DFT results

We ran rev-vdW-DF2 on a (11$\bar{2}$0) slab of HfSiC$_{2}$ in R3m (slab thickness = 9.9 Å) and found that its ionization energy is 3.90 eV.

When pretulite (scandium phosphate) is calculated with DFT-r2SCAN, the volume is 10.5 Å³/atom. In experiments on it, the volume is 10.50 Å³/atom (diffraction).

We ran DFT-PBEsol on a (100) slab of dicesium trisulfide (Cs$_{2}$S$_{3}$) in Cmc2$_{1}$ (slab thickness = 11.4 Å) and found that its calculated smallest direct gap is 1.467 eV.

When NbW in Cmmm is calculated with BLYP, the density of states within about 0.2 eV of the Fermi level is 0.596 states/eV per atom and the mean Fermi velocity is 7.932 10⁵ m/s.

When a (111) slab of ceria (CeO$_{2}$) in Fm$\bar{3}$m (slab thickness = 6.2 Å) is calculated with DFT-PBEsol, the calculated smallest direct gap is 1.950 eV. Experiment gives bulk CeO2 (cubic fluorite, Fm-3m) a smallest direct gap of 3.27 eV (powder, UV-vis absorption).

When beta-germanium nitride in P6$_{3}$/m is calculated with DFT (LDA) (remark: doubtful), the energy of formation is -0.38 eV/atom. In experiments on Ge3N4 (phase not stated), the formation enthalpy is -15.7 kcal/mol, or -0.0973 eV/atom (298 K).

When Au$_{6}$AsPS$_{6}$ in R3 is calculated with revPBE+D3(BJ) (remark: doubtful: it includes the strain energy of another functional's geometry), the energy of formation is -0.10 eV/atom.

When alpha-quartz silica is calculated with HSE06@PBE, the calculated band gap is 7.59 eV. As measured, SiO2 (P3221) has a band gap of 8.9 eV (hexagonal, direct).

When Cd$_{2}$SeTe in P$\bar{4}$m2 is calculated with DFT (LDA), the lattice constant a is 4.385 Å and the lattice constant c is 6.176 Å.

When Si$_{2}$CGe in P6$_{3}$mc is calculated with DFT-PBEsol, the density of states within about 0.4 eV of the Fermi level is 0.242 states/eV per atom.

When the V$_{Ba}^{0}$ defect (20-fold site) in orthorhombic barium orthosilicate in Pnma (28-atom host supercell) is calculated with BLYP+D3, the net spin moment of the cell is 2 μB and the largest spin moment on one atom is 0.452 μB.

When BaCaMg8Y2 in P3m1 is calculated with WC, the volume is 27.2 Å³/atom.

When a (010) slab of α-vanadium pentoxide in Pmmn (slab thickness = 5.8 Å) is calculated with DFT-PBEsol, the surface energy is 0.71 J/m2.

We ran RPBE on the V$_{N}^{0}$ defect in Ga$_{4}$AsN$_{3}$ in P$\bar{4}$3m (pure-element reservoirs, 32-atom supercell) (remark: doubtful: it includes the strain energy of another functional's geometry) and found that its defect formation energy is -0.07 eV.

When the (110) surface of Cs2YAgF6 in Fm-3m (6.6 Å film) is calculated with DFT-r2SCAN, the electron affinity is 2.75 eV.

When the V$_{Cd}^{0}$ defect (next to 1 Se and 3 Te) in Cd$_{3}$SeTe$_{2}$ in P3m1 (pure-element reservoirs, 24-atom supercell) is calculated with PET-OMat-S+D3(BJ) (machine-learned potential), the defect formation energy is 2.45 eV.

When a (110) slab of Li$_{2}$ZnGe in F$\bar{4}$3m (slab thickness = 4.3 Å) is calculated with DFT-PBEsol (remark: doubtful), the density of states within about 0.2 eV of the Fermi level is 0.126 states/eV per atom.

We ran DFT-PBE on a two-dimensional crystal of InGa$_{2}$Al$_{3}$Te$_{6}$ (remark: doubtful) and found that its electron affinity is 3.37 eV.

We ran DFT-PBEsol on a (10$\bar{1}$0) slab of delafossite copper indium oxide in R$\bar{3}$m (slab thickness = 3.8 Å) and found that its surface energy is 1.31 J/m2.

When SnSiO$_{4}$ in Pc is calculated with MACE-MPA-0+D3(BJ) (machine-learned potential), the shear modulus (Hill average) is 24.96 GPa, the Young's modulus (Hill average) is 60.92 GPa, the highest zone-centre vibration of the computed cell is 1034 cm⁻¹, the Poisson's ratio (Hill average) is 0.221, the longitudinal speed of sound in a polycrystal is 4.315 km/s and the transverse speed of sound in a polycrystal is 2.583 km/s.

We ran DFT (LDA) on a (010) slab of In$_{2}$AlPAs$_{2}$ in Cm (slab thickness = 8.4 Å) and found that its ionization energy is 5.33 eV.

When body-centered tetragonal tin in I4/mmm is calculated with DFT-PBE, the density of states within about 0.2 eV of the Fermi level is 0.537 states/eV per atom and the mean Fermi velocity is 15.00 10⁵ m/s.

We ran DFT-PBEsol on the B$_{C}$ defect in K$_{2}$PtC$_{2}$ in P$\bar{3}$m1 (25% B doping) and found that its calculated widest gap near the Fermi level is 0.594 eV and its calculated gap between filled and empty levels is 0.000 eV.

When the (100) surface of Sc4O3Se2S in C2 (13.2 Å film) is calculated with MACE-MPA-0 (machine-learned potential) (remark: doubtful: the cells may differ in a second way, such as a distortion that only some of them made, so their differences needn't come from the stated change), the surface energy is -0.06 J/m2.